DFT results

SCAN gives a neutral Ba vacancy in BaSrAl2As2 (Pm) (24-atom cell) a theoretical gap between filled and empty levels of 0.000 eV.

DFT-PBEsol predicts that the (100) surface of HfO2 (Pca21) (10.4 Å film) has an ionization energy of 7.2 eV.

DFT-PBE predicts that silicon replacing indium (Si_In) (next to 3 P and 1 Sb) in In2PSb (R3m) (sublattice concentration 1/14) has a lattice constant a of 4.447 Å, a lattice constant c of 21.64 Å, a mean distance from the doped site to its 4 nearest neighbours of 2.457 Å and a change in volume per atom of -1.272 %.

DFT-PBEsol predicts that rock-salt PbTe (Fm-3m) has a highest zone-centre vibration of the computed cell of 83.86 cm⁻¹.

As measured, Ge3N4 (amorphous) has a static permittivity of 8 (CVD film). DFT-PBEsol predicts that germanium(IV) nitride (I-43d) has a static dielectric constant of 12.

DFT-r2SCAN gives TaSi5C6 (P3m1) a density of states within about 0.4 eV of the Fermi level of 0.156 states/eV per atom.

SevenNet-0+D3(BJ) (machine-learned potential) predicts that Mg2CdZnS4 (P3m1) (remark: without LO-TO splitting) has a highest zone-center phonon frequency of 360 cm-1.

DFT-r2SCAN gives hafnium orthosilicate (I41md) (remark: doubtful: the cell and its end members may not have kept one structure) an energy of mixing from HfO2 and SiO2 in the P42/mnm structure of 181.4 meV/atom.

HSE06@PBE gives CuPt-type InGaP2 (11-20) (6.0 Å thick) an electron affinity of 4.6 eV.

PET-OMat-S (machine-learned potential) predicts that CdZnSSe (R3m) has a volume of 25 Å³/atom.

PBE+D3(BJ) gives a two-dimensional (2D) nanosheet of GaAlTe2 (gallium aluminum telluride) (P3m1) (2 monolayers) a theoretical smallest direct gap of 1.615 eV.

SevenNet-l3i5 (machine-learned potential) gives Hg4TeSe3 (P-43m) a volume of 32 Å³/atom.

DFT-PBE gives BaPbCaWO6 (I-4) a mean electron effective mass of 0.89 m_e.

Experimentally, the (110) surface of GaSb (F-43m) has an ionisation energy of 4.91 eV ((110) face). PW91 predicts that gallium antimonide (110) (10.8 Å thick) has an ionization energy of 4.5 eV.

DFT-PBE predicts that a neutral H interstitial in β-Si3N4 (P63/m) (28-atom cell) has a largest shift of a host atom of 0.247 Å.

DFT-PBEsol gives zirconium replacing hafnium (Zr_Hf) in HfTiS4 (hafnium titanium sulfide) (Cmmm) (sublattice concentration 1/4) a substitution energy of 0.1 eV.